First-principles data

Formula, Symmetry, Case, Method, Remark, Result, experiment
In2Ga3BP6, Pmm2, -, BEEF-vdW, doubtful: it includes the strain energy of another functional's geometry, formation energy -0.17 eV per atom, -
SrAg2Ga, R-3m, -0.8% uniaxial strain along [1-100], DFT (r2SCAN), -, volume 24.3 Å³ per atom, -
Y2Ag2Te, P-6m2, -, DFT-PBEsol, -, elastic constant C33 78.57 GPa; elastic constant C44 11.02 GPa; Poisson's ratio (Hill average) 0.420; longitudinal speed of sound in a polycrystal 3.550 km/s; transverse speed of sound in a polycrystal 1.319 km/s; elastic Debye temperature 151.4 K, -
L12 ZrRh3, -, -, DFT (LDA), -, volume 14.6 Å³ per atom, volume = 15.06 Å³/atom (diffraction)
AgAlSnS4, I-4, -, r2SCAN+rVV10, -, formation energy -0.76 eV per atom, -
TaPt, Pmma, -, DFT (r2SCAN), -, density 19.23 g/cm³; mean distance to the nearest neighbour 2.789 Å; lattice constant a 4.649 Å; lattice constant b 2.789 Å; lattice constant c 5.009 Å; mean distance from the Ta site to its 12 nearest neighbours 2.846 Å, -
PtSeS, P2/m, -, HSE06+D3(BJ), doubtful: it includes the strain energy of another functional's geometry, energy of mixing from PtS2 and PtSe2 in the R-3m structure 5.298 meV/atom, -
Ga5AlN2P4, P3m1, -, PET-OMat-S (machine-learned potential), without LO-TO splitting, highest zone-center phonon 589 cm⁻¹, -